Q: What does HSE06 give for Pb4Pd4La3 (Immm)?
A: The calculated band gap is 0.00 eV.

Task: estimate the TM result for PtFeBaP2 (F222) (uniaxially strained by -1.5% along [110]).
Answer: calculated band gap 0.00 eV

Task: estimate the r2SCAN result for a sheet of ScGeBiTe4 (biaxial strain ε∥ = +0.5%).
Answer: calculated band gap 1.02 eV

Task: estimate the HSE06 result for Hg2Cd3Se5 (Imm2).
Answer: calculated band gap 0.74 eV

Task: estimate the r2SCAN result for In6AlAs2Bi5 (Cm).
Answer: calculated band gap 0.00 eV

Q: What does DD-PBE0 give for rhombohedral LaAlO3 (R-3c)?
A: The calculated band gap is 5.71 eV.
Experimentally, LaAlO3 (R-3c) has a band gap of 5.6 eV (single crystal, optical measurement).

Task: estimate the HSEsol result for Ag3P11 (Cm).
Answer: calculated band gap 1.46 eV

Q: What does HSE06 give for Cs3RbRhO4 (Cm) (+3.6% shear strain between [010] and [100])?
A: The calculated band gap is 2.39 eV.

Q: What does HISS give for U3Si2Ge2 (I4/mmm)?
A: The calculated band gap is 0.00 eV.

Q: What does evGW@r2SCAN give for Rb5AgO2Se (P4/mmm)?
A: The calculated band gap is 3.38 eV.

Q: What does PBEsol give for Mg4Rb2Cs2Sb3As (I4mm) (constrained to the Cs2K2Mg4Sb3As lattice)?
A: The calculated band gap is 1.04 eV.

Q: What does TASK give for TcNa2FCl5 (I4mm)?
A: The calculated band gap is 0.00 eV.

Q: What does PBEsol+SOC give for Ir2Ni (P-3m1)?
A: The calculated band gap is 0.00 eV.

Q: What does HSE06 give for NaRb2NF6 (Fm-3m)?
A: The calculated band gap is 4.25 eV.

Q: What does LC-ωPBE give for herzenbergite (SnS) (+0.8% isotropic strain within the (001) plane)?
A: The calculated band gap is 5.43 eV.
When unstrained SnS (alpha-SnS, orthorhombic Pnma) is measured, the band gap is 1.05 eV.

Task: estimate the LC-ωPBE result for Sn4Pb4S2Te5Se (P2/m) (remark: doubtful).
Answer: calculated band gap 3.75 eV

Q: What does rSCAN give for Ta2HfC (Cmmm) (uniaxially strained by +3% along [100])?
A: The calculated band gap is 0.00 eV.

Q: What does AM05 give for CoPt2Mo (Cmcm)?
A: The calculated band gap is 0.00 eV.

Q: What does r2SCAN give for Co3N (P6322) (-1.5% biaxial strain in the (11-20) plane)?
A: The calculated band gap is 0.00 eV.

Q: What does HSEsol give for Pt2TiS3Se3 (P3m1) (+0.8% isotropic strain within the (0001) plane)?
A: The calculated band gap is 0.75 eV.

Q: What does HISS+SOC give for Bi2Se2Te (Pm) (remark: doubtful: the gap is so narrow that the bands may be crossed or inverted)?
A: The calculated band gap is 0.08 eV.
In the lab, Bi2Se2Te (alloy, R-3m) shows a band gap of 0.25 eV (ARPES at 10-80 K).

Task: estimate the r2SCAN result for Pt2V (I41/amd) (constrained to the MnPt2 lattice).
Answer: calculated band gap 0.00 eV

Task: estimate the r2SCAN result for Hg2Zn2MgTe5 (Imm2).
Answer: calculated band gap 0.83 eV

Q: What does HSEsol give for Al2Au2SeS3 (C2)?
A: The calculated band gap is 2.52 eV.

Task: estimate the HSE06 result for Pb3In2S3Te3 (R3m).
Answer: calculated band gap 0.00 eV

Task: estimate the LDA result for SnSe2 (P21/c).
Answer: calculated band gap 1.18 eV
As measured, SnSe2 (phase not stated) has a band gap of 1.0 eV (single crystal, indirect).

Q: What does r2SCANh give for Ta3NbO6 (P-1) (+2.4% uniaxial strain along [100])?
A: The calculated band gap is 0.97 eV.

Q: What does rev-vdW-DF2 give for CO2 phase III (P = 8 GPa)?
A: The calculated band gap is 6.00 eV.

Q: What does HSE06 give for Ru3Ag2Co2 (Cm) (remark: doubtful: it relaxed to a cell whose proportions differ from the given one's by over 8%)?
A: The calculated band gap is 0.00 eV.

Task: estimate the rev-vdW-DF2 result for SnPb5S3Te3 (P3m1) (uniaxially strained by +1.2% along [0001]).
Answer: calculated band gap 0.34 eV

Task: estimate the PBEsol result for CoTiSi (P-62m) (sheared by +2.25% between the [11-20] and [0001] axes).
Answer: calculated band gap 0.00 eV

Task: estimate the HSE06 result for Pt2VS3Se3 (Cm).
Answer: calculated band gap 0.00 eV